First-principles data

scandium(III) chloride (ScCl3) (#148), atomically thin sheet, 1L / vdW-DF-C09 (remark: doubtful) / hole effective mass m_h* harmonically averaged over directions 1.371 m0
YSc7In4N12 (I4mm) / PBEsol (remark: doubtful) / hole effective mass m_h* harmonically averaged over directions 0.376 m0
GeBiSbTe4 (R3m) / vdW-DF (remark: doubtful: the gap is so narrow that the bands may be inverted) / hole effective mass m_h* harmonically averaged over directions 0.986 m0
Ga2SeS (R3m), sheet, 2 layers / PBE+D3(BJ) / hole effective mass m_h* harmonically averaged over directions 3.290 m0
In2TeSe (R3m), sheet, 1 layer / PBE+D4 / hole effective mass m_h* harmonically averaged over directions 0.224 m0
4H-gallium(II) selenide / r2SCAN+D4 / hole effective mass m_h* harmonically averaged over directions 0.266 m0; vs experimental value: GaSe (P63mc): hole mass = 1.17 m_e (film, 3 layers, in the basal plane, room-temperature ARPES)
CdZn3S3Se (#8) / optB88-vdW / hole effective mass m_h* harmonically averaged over directions 0.330 m0 / enthalpy of mixing ΔH_mix from the Cm end members Zn4S3Se and Cd4S3Se 17.97 meV atom⁻¹
r-BN (R3m), sheet, 1 layer / LDA / hole effective mass m_h* harmonically averaged over directions 0.615 m0